Simulation summary

Task: estimate the Stillinger-Weber (force field) result for Zn3TeS2 [No. 24] ((001) plane strained biaxially by +2%).
Answer: atomic volume 21.7 Å3/atom

Q: What does PBEsol+SOC give for HfAgSi [P-6m2]?
A: The atomic volume is 16.7 Å3/atom.

Task: estimate the rVV10 result for TaV5Se4 [No. 65].
Answer: atomic volume 17.6 Å3/atom

Task: estimate the r2SCAN meta-GGA result for CsBrF2 [No. 58] (at 4 GPa).
Answer: atomic volume 21.8 Å3/atom

Task: estimate the HISS result for ordered Sn0.5Ge1.5C [No. 156] (at 5 GPa).
Answer: atomic volume 15.9 Å3/atom

Task: estimate the r²SCAN-L result for GaAl5P6 [No. 115] (at 1 GPa).
Answer: atomic volume 20.1 Å3/atom

Q: What does optB88-vdW give for Y2MoO2 [No. 139] (remark: not the ground state)?
A: The atomic volume is 18.7 Å3/atom.

Q: What does DFT (PBEsol) give for LiCl3 [R-3m]?
A: The atomic volume is 22.4 Å3/atom.

Q: What does DFT (PBEsol) give for ordered Mg0.6Zn0.4O [No. 166] (at 4 GPa)?
A: The atomic volume is 9.3 Å3/atom.

Q: What does DFT-LDA give for K3La2YTe6 [No. 12]?
A: The atomic volume is 34.9 Å3/atom.

Task: estimate the HSE03 result for Y3GaSe2 [Immm] (+1% biaxial strain in the (001) plane).
Answer: atomic volume 24.9 Å3/atom

Task: estimate the HSE06 hybrid DFT result for La5TiAl2C2 [No. 139].
Answer: atomic volume 25.6 Å3/atom

Q: What does PET-MAD-S 1.6 (machine-learned potential) give for Fe6AlGaSi4 [No. 139] (ε_[001] = -1.5%, uniaxial)?
A: The atomic volume is 10.5 Å3/atom.

Q: What does MACE-MPA-0 (machine-learned potential) give for LaPtSi [No. 43]?
A: The atomic volume is 22.6 Å3/atom.

Task: estimate the r2SCAN meta-GGA result for Zr5Si [No. 155].
Answer: atomic volume 21.4 Å3/atom

Q: What does PET-OMAD-S (machine-learned potential) give for Lu4C2SSe [No. 187]?
A: The atomic volume is 17.4 Å3/atom.

Q: What does rVV10 give for TiAs2S6 [No. 146] ((0001) plane strained biaxially by +0.75%)?
A: The atomic volume is 24.7 Å3/atom.

Task: estimate the DFT (PBEsol) result for CsIF [No. 139].
Answer: atomic volume 33.2 Å3/atom

Q: What does r²SCAN+SOC give for Y3PdZn2 [No. 164]?
A: The atomic volume is 22.1 Å3/atom.

Q: What does DFT (PBEsol) give for ordered Sc0.5Al0.5N [No. 160]?
A: The atomic volume is 12.3 Å3/atom.

Q: What does PET-OMat-S (machine-learned potential) give for CaLi2Zn2 [No. 139]?
A: The atomic volume is 20.7 Å3/atom.

Task: estimate the DFT (PBEsol) result for Si3P4 [Fd-3m].
Answer: atomic volume 16.9 Å3/atom

Task: estimate the rev-vdW-DF2 result for L12 TaCo3 [Pm-3m].
Answer: atomic volume 11.8 Å3/atom
In experiments on it, the volume is 12.36 Å³/atom (diffraction).

Q: What does DFT (PBEsol) give for WRu3 [No. 139]?
A: The atomic volume is 13.9 Å3/atom.

Q: What does PET-OMat-S (machine-learned potential) give for ordered Sr0.75Ca0.25O [No. 221] (ε_[001] = +1%, uniaxial)?
A: The atomic volume is 16.9 Å3/atom.

Task: estimate the HSE06 hybrid DFT result for Al2TaC3 [P-3m1].
Answer: atomic volume 10.2 Å3/atom

Task: estimate the OFR2 result for TiNi2Si [No. 225].
Answer: atomic volume 11.8 Å3/atom

Task: estimate the r2SCAN meta-GGA result for In2Al3P4As [No. 44].
Answer: atomic volume 22.9 Å3/atom

Q: What does optB88-vdW give for MoZn3 [Pm-3m]?
A: The atomic volume is 14.1 Å3/atom.

Q: What does DFT (PBEsol) give for K2MgZnAs2 [No. 115]?
A: The atomic volume is 24.9 Å3/atom.

Task: estimate the PET-OMAD-S (machine-learned potential) result for Cs2Ba2AsSb [No. 99].
Answer: atomic volume 47.2 Å3/atom

Task: estimate the r²SCAN+SOC result for Pd3In [No. 221] ((111) plane strained biaxially by -0.75%).
Answer: atomic volume 15.8 Å3/atom